First-principles data

formula & space group & system & expt. & theory & remark & atomic volume [Å³/atom] \\
\hline
TaRuSi & Pnma & - & - & GAM & - & 14.3 \\
NiZn₂Ga & P6₃/mmc & - & - & OFR2 & - & 13.5 \\
Rb₂K₂ZnP₂ & R3̄m & - & - & PBEsol+D3 & - & 34.3 \\
NbMoSeTe3 & P-6m2 & - & - & r2SCAN+rVV10 & - & 25.1 \\
Ba₃GeAlSn₂ & Imm2 & - & - & HISS & - & 34.8 \\
Ga6P2AsSb3 & P3m1 & - & - & MS-B86bl & - & 25.3 \\
TiFe₄In & F4̄3m & - & - & r²SCAN & doubtful & 13.8 \\
FeZnPb₂O₆ & R3 & uniaxially strained by +1.5% along [0001] & - & r²SCAN & - & 12.6 \\
Ti₇In₄ & R3̄m & uniaxially strained by -0.5% along [0001] & - & GGA-PBEsol & - & 18.5 \\
MgVBr6 & R-3 & -3% biaxial strain in the (0001) plane & - & MACE-MPA-0 (machine-learned potential) & - & 26.3 \\
CdMgSTe & I4̄m2 & - & - & GGA-PBEsol & - & 22.6 \\
Fe₃CoNi₈ & Cmmm & +1.5% biaxial strain parallel to (001) & - & GGA-PBEsol & - & 10.7 \\
Pd₇Sn₃ & C2/m & +3% biaxial strain parallel to (001) & - & HSE03 & - & 16.9 \\
cubic perovskite CsMnCl₃ & - & +1.5% biaxial strain parallel to (001) & unstrained CsMnCl3 (R3m): volume = 28.11 Å³/atom (diffraction) & PET-OMat-S (machine-learned potential) & - & 27.9 \\
WCo₅ & Cmmm & - & - & HISS & doubtful: the cell isn't fully relaxed & 12.9 \\
SrPdPb₃ & I4mm & - & - & LDA & - & 27.4 \\